Calculated properties

formula & space group & system & theory & remark & result & measured \\
\hline
Au2GeSe3 & Imm2 & - & PBEsol & - & formation energy -0.02 eV/atom & - \\
InScYZn & P4/nmm & - & PET-MAD-S 1.6 (machine-learned potential) & - & energy relative to the F-43m order -16.55 meV/atom & - \\
AlAs4Ga5P2 & Pmm2 & shear strain of +1.8% between the [010] and [001] directions & optB88-vdW & - & electron effective mass 0.06 m_e & - \\
ordered Hf0.25Zr0.75O2 & C222 & - & MACE-MPA-0 (machine-learned potential) & - & bulk modulus 156 GPa & - \\
AlCoMnRh & P-43m & - & HSE06 & - & density of states within about 0.4 eV of the Fermi level 0.332 states/eV per atom; spin polarisation near the Fermi level -24.53 %; largest spin moment on one atom 3.906 μB & - \\
BaIrRhSn2 & I-4m2 & - & SCAN & doubtful: it includes the strain energy of another functional's geometry & formation energy -0.59 eV/atom & - \\
Ga5Al3N6As2 & Cm & - & r2SCAN & - & density of states within about 0.4 eV of the Fermi level 0.046 states/eV per atom & - \\
Cr2Ta5V & I4/mmm & - & HSEsol & - & calculated band gap 0.00 eV & - \\
PtSiTa & P-62m & - & PBEsol & - & bulk modulus 242 GPa & - \\
MgPb3Se6Sn2 & P3m1 & +2% uniaxial deformation along [11-20] & PBEsol & - & energy relative to the unstrained cell 1.870 meV/atom; uniaxial stress, positive in tension 1.157 GPa & - \\
Si5Se5S & Cm & - & PET-OMAD-S (machine-learned potential) & - & formation energy -0.15 eV/atom & - \\
In4Ir & Im-3m & - & PBEsol+SOC & - & density of states within about 0.2 eV of the Fermi level 0.789 states/eV per atom & - \\
Cl3CsK2 & P-3m1 & - & vdW-DF-cx & - & bulk modulus 16 GPa & - \\
Al2Co2Sn & P-3m1 & - & LAK & - & density of states within about 0.2 eV of the Fermi level 0.683 states/eV per atom & - \\
TiNbSn2As2 & P4mm & - & RPA@r²SCAN & - & formation energy -0.26 eV/atom & - \\
S2Se2Te2W3 & P3m1 & P3m1 chemical order, 0% hetero-pairs & r²SCAN+D3(BJ) & - & lattice constant a 3.322 Å; lattice constant c 20.46 Å; density 8.738 g/cm³; mean distance to the nearest neighbour 2.556 Å & - \\
CuPt-ordered InP0.5As0.5 & R3m & - & PET-MAD-S 1.6 (machine-learned potential) & - & transverse speed of sound in a polycrystal 2.266 km/s; elastic Debye temperature 251.3 K & - \\
CoO6Pb2Te & R-3 & +2.4% uniaxial deformation along [0001] & HSE06 & - & largest spin moment on one atom 2.750 μB; energy relative to the unstrained cell 3.561 meV/atom; uniaxial stress, positive in tension 3.709 GPa & CoO6Pb2Te (P21/c): ordered moment = 2.43 μB (for Co, at 5 K, by neutron diffraction, on a powder) \\
Cd5Zn2S6Se & R3m & - & LDA & - & volume 22.6 Å³/atom & - \\
ScBiO3 & C2/m & - & N12 & - & electron effective mass 1.24 m_e & - \\
L10 IrNb & - & - & HSE06 & - & density of states within about 0.2 eV of the Fermi level 0.593 states/eV per atom; mean Fermi velocity 8.339 10⁵ m/s & - \\
Bi2CdK2Rb2 & R-3m & (10-10) biaxial strain, ε∥ = +2%, ε⊥ = 0 & PBEsol & doubtful: the gap is so narrow that the bands may be inverted & electron effective mass 0.17 m_e & - \\
AsGaN3Sc3 & P3m1 & - & SevenNet-l3i5 (machine-learned potential) & doubtful: it relaxed to a cell whose proportions differ from the given one's by over 8% & formation energy -1.09 eV/atom & - \\
Sb3Ga3N5As & P3m1 & on the lattice of In3Ga3N5As & HSE06 & - & calculated band gap 0.00 eV & - \\